Calculated properties

Crystal, Symmetry, System, Method, Remark, Result, experiment
InGa2Al3P6, P-4m2, pressurized to 1 GPa, HSE06, -, computed smallest direct gap 2.316 eV, -
Mg2Cd2SSe2Te, Amm2, -, PBEsol, without LO-TO splitting, top optical phonon 312 cm⁻¹, -
rock-salt ZnO, Fm-3m, (110)-plane biaxial strain: -0.75%, AM05, -, volume 9.6 Å³ per atom, "unstrained ZnO (P63mc): volume 11.90 Å³/atom (298 K, diffraction)"
Nb2AlC, R-3m, -, PBEsol+DMFT, -, largest lasting moment of a d shell in the paramagnet 0.080 μB; largest instantaneous moment of a d shell 1.697 μB; mass enhancement of the quasiparticles 1.085, -
Zn2SiO4-V, Imma, -, r2SCAN, without LO-TO splitting, top optical phonon 916 cm⁻¹, -
BiAuTe2, R-3m, -, OFR2, -, computed band gap 0.86 eV, -
RbPN2, Fd-3m, -, HSE06, -, computed smallest direct gap 4.365 eV, -
WNbS2Se2, P-6m2, using the WVS2Se2 cell parameters, r2SCAN+D3(BJ), -, lowest optical phonon at the zone centre (negative if imaginary) 26.52 cm⁻¹, -
Ca2MnO3, P-3m1, -, PET-OMat-S (machine-learned potential), without LO-TO splitting, top optical phonon 497 cm⁻¹, -
InGaAl3P5, Imm2, (001)-plane biaxial strain: +0.5%, GFN1-xTB (tight binding), -, "energy relative to the unstrained cell 0.335 meV/atom; mean in-plane stress, positive in tension 0.472 GPa", -
LaNbO4, P2/c, using the LuNbO4 cell parameters, r2SCAN, -, static permittivity 16.7, unstrained LaNbO4 (C2/c): static permittivity 19.3 (microwave dielectric ceramic)
BaSr2CaSe4, Cmmm, (010)-plane biaxial strain: -0.75%, HSE06, -, computed smallest direct gap 2.889 eV, -